DFT results

| Compound | Symmetry | Case | Theory | Remark | Result | observed |
|---|---|---|---|---|---|---|
| ordered Sn₀.₂₅Si₀.₇₅ | P-4m2 | in the unit cell of GeSi₃ | r2SCAN | - | computed bandgap energy 0.0 eV | - |
| CoRh | P-3m1 | - | PET-OMat-S (machine-learned potential) | - | formation energy 0.0 eV per atom | - |
| Cu₃Pt | Pmm2 | - | TASK | - | near-Fermi-level density of states (DOS, window half-width ≈ 0.2 eV) 0.304 states/eV per atom; average electron speed at the Fermi level 7.106 10⁵ m/s | - |
| NTaW | P4/nmm | - | RPA@r²SCAN | - | formation energy -0.8 eV per atom | - |
| CaCs₂Mn₂Te₄ | C2/m | - | r²SCANh | - | magnetization M 0.0 Bohr magnetons per atom | - |
| ordered Ta₀.₇₅Nb₀.₂₅N | Imm2 | - | PET-OMat-S (machine-learned potential) | without LO-TO splitting | maximum zone-center phonon frequency (no LO-TO splitting) 619 1/cm | - |
| Bi₂GeTe₄ | R-3m | uniaxially strained by -3.6% along [11-20] | GFN1-xTB (tight binding) | - | average volume per atom 28 Å3/atom | unstrained Bi2GeTe4 (R-3m): volume = 29.61 Å³/atom (diffraction) |
| BaMgC2N4 | R-3m | - | HSE06 | - | computed bandgap energy 3.6 eV | - |
| Ir4AgCu | Amm2 | -2.4% uniaxial strain along [010] | r2SCAN | - | near-Fermi-level density of states (DOS, window half-width ≈ 0.2 eV) 1.073 states/eV per atom; E_strain 8.573 meV/atom; uniaxial stress σ (positive in tension) -8.901 GPa | - |
| C₈H₆O₄ | P-1 | pressure: 1 GPa | r²SCAN+D3(BJ) | - | maximum first-shell C–neighbour separation r_max 1.457 Å | - |
| Ag3Ga2InSeS5 | P1 | - | PET-OMat-S (machine-learned potential) | - | wavenumber of the lowest-lying optical phonon at the Brillouin zone centre (negative if imaginary) 27.00 1/cm | - |
| C₇H₁₀O₅ | P1 | pressure: 4 GPa | MACE-MPA-0+D3(BJ) (machine-learned potential) | doubtful: it relaxed to a cell whose proportions differ from the given one's by over 8%; without LO-TO splitting | maximum zone-center phonon frequency (no LO-TO splitting) 3086 1/cm | - |